zinc-blende boron monophosphide, biaxially strained by +1.5% in the (001) plane; PBE0; computed VBM–CBM gap: 2.52 eV; vs measured: unstrained BP (adamantine, F-43m): band gap = 2.0 eV (300 K)
Na4IF3 [Pm-3m]; GGA-PBEsol; relative permittivity εr (electronic contribution, averaged over directions): 2.270; long-wavelength refractive index n∞ averaged over polarisation directions: 1.507; refractive index difference ne − no: 0.000
Na3As-type trisodium phosphide; PET-MAD-S 1.6 (machine-learned potential); lowest optical phonon frequency at Γ (imaginary shown as negative): 28.36 cm⁻¹
BaRu2P2 (barium ruthenium phosphide) [I4/mmm]; r²SCAN; cell volume per atom: 19.9 Å³/atom
B2NP [P3m1], biaxially strained by -1.5% in the (0001) plane; PET-OMat-S (machine-learned potential); cell volume per atom: 8.6 Å³/atom
2H-stannic sulfide, ε_biax = +2% in the (0001) plane, all other strains zero; SevenNet-l3i5+D3(BJ) (machine-learned potential); strain-induced change in total energy: 8.346 meV atom⁻¹; mean biaxial stress (tension positive): 2.788 GPa
C15 TaV2 [Fd-3m]; GGA-PBE; formation enthalpy: -0.11 eV per atom
hexagonal zinc telluride [P63mc], +2.4% [0001] uniaxial strain; GGA-PBEsol; computed VBM–CBM gap: 1.14 eV; vs measured: ZnTe (P63mc): band gap = 2.3 eV (nanostructure, micro-photoluminescence of single nanowires at room temperature)
alpha-elemental tin, ε_biax = +1% in the (001) plane, all other strains zero; GGA-PBE; density of states N(E) averaged over approximately EF ± 0.2 eV: 0.068 states/eV per atom; strain-induced change in total energy: 1.906 meV atom⁻¹; mean biaxial stress (tension positive): 0.795 GPa
fluorite-type LaH2 [Fm-3m], -0.5% biaxial strain in the (001) plane; GGA-PBEsol (remark: without LO-TO splitting); top zone-centre optical mode: 968 cm⁻¹
2H-aluminium nitride, 20 GPa; HSE06@PBE; computed VBM–CBM gap: 6.32 eV; vs measured: AlN (P63mc) at ambient pressure: band gap = 6.23 eV (300 K)
rock-salt scandium monophosphide [Fm-3m]; r²SCAN; cell volume per atom: 18.8 Å³/atom; vs measured: volume = 18.74 Å³/atom (diffraction)
LiTiSe2 (lithium titanium selenide) [P-3m1], lattice parameters set to LiTiS2 values; GGA-PBE; density of states N(E) averaged over approximately EF ± 0.2 eV: 0.433 states/eV per atom; average Fermi velocity: 4.506 10⁵ m/s
hcp Re [P63/mmc], at 5 GPa; GGA-PBEsol; density of states N(E) averaged over approximately EF ± 0.2 eV: 0.777 states/eV per atom; intraband plasma frequency ωp (isotropic average): 7.852 eV; in-plane Drude plasma frequency: 7.229 eV; Drude plasma frequency for light polarized along c: 8.970 eV; bulk resistivity × MFP, directional mean: 5.747 10⁻¹⁶ Ω m²; resistivity–mean free path product in the basal plane: 6.742 10⁻¹⁶ Ω m²
CsCl-type ScCd; GGA-PBEsol (remark: without LO-TO splitting); top zone-centre optical mode: 178 cm⁻¹
HfTaCN [P4/mmm], lattice parameters set to TiTaCN values; GGA-PBEsol (remark: without LO-TO splitting); top zone-centre optical mode: 710 cm⁻¹